First-principles data

At the SevenNet-l3i5 (machine-learned potential) level, cesium monouranate in No. 65 shows a volume per atom of 27.9 Å³/atom. At the r2SCAN+D3(BJ) level, C4H5N3S in No. 2 shows a volume per atom of 10.5 Å³/atom. Experiment gives C4H5N3S (P-1) a volume of 10.78 Å³/atom (113 K, diffraction).